orthorhombic ZnGeN2 (space group Pna21) was studied in GGA-PBEsol, where its V/N equals 11 Å³ per atom. Experimentally, it has a volume of 11.40 Å³/atom (diffraction).